Q: What does HSE06 give for C6 Si3 Sn1 in Cm, No. 8 (external pressure of 10 GPa)?
A: The calculated band gap is 0.00 eV.

Task: estimate the optB88-vdW result for S1 Te3 Zn4 in Cm, No. 8.
Answer: calculated band gap 0.80 eV

Task: estimate the r2SCAN result for Ti3C2N in P-3m1 (+2.4% uniaxial strain along [1-100]).
Answer: calculated band gap 0.00 eV

Task: estimate the r2SCAN result for Al7 Ga1 N8 in Cmmm, No. 65 (+2% biaxial (001) strain at constant perpendicular cell length).
Answer: calculated band gap 3.69 eV

Q: What does DD-PBE0 give for H1 Mg1 N1 in Ama2, No. 40?
A: The calculated band gap is 4.71 eV.

Q: What does SCAN+rVV10 give for LiHfSe2 in P-3m1?
A: The calculated band gap is 0.00 eV.

Q: What does HISS give for Ge1 O1 Sr3 in Imma, No. 74?
A: The calculated band gap is 0.70 eV.

Q: What does HSE06 give for BaLiMg2 in P4/mmm?
A: The calculated band gap is 0.00 eV.

Q: What does RS-DDH+SOC give for CaBiS2Br in C2/m (+3% biaxial strain in the (010) plane)?
A: The calculated band gap is 2.65 eV.

Q: What does r2SCAN0 give for In1 Lu1 Se2 in Cm, No. 8?
A: The calculated band gap is 1.87 eV.

Q: What does PBE0 give for Ga4 In1 N5 in Immm, No. 71?
A: The calculated band gap is 2.40 eV.
Experimentally, Ga4 In1 N5 (alloy, P63mc) has a band gap of 2.58 eV (film, 51 nm, band-edge photoluminescence peak).

Task: estimate the LDA result for Ba1 Te3 in P-42_1m, No. 113 (remark: doubtful: the cells may differ in a second way, such as a distortion that only some of them made, so their differences needn't come from the stated change).
Answer: calculated band gap 0.61 eV

Q: What does r2SCAN+SOC give for Al2 Ga1 In1 N4 in Pmm2, No. 25?
A: The calculated band gap is 2.21 eV.

Q: What does WC give for Lu1 Na1 O2 in P6_3/mmc, No. 194 (external pressure of 2 GPa)?
A: The calculated band gap is 3.53 eV.

Task: estimate the HSE06 result for Ba2 Mn1 O3 in Immm, No. 71.
Answer: calculated band gap 0.00 eV

Task: estimate the PBEsol result for NaLiZnSnSe4 in Pc (on the lattice of NaLiZnGeSe4).
Answer: calculated band gap 1.51 eV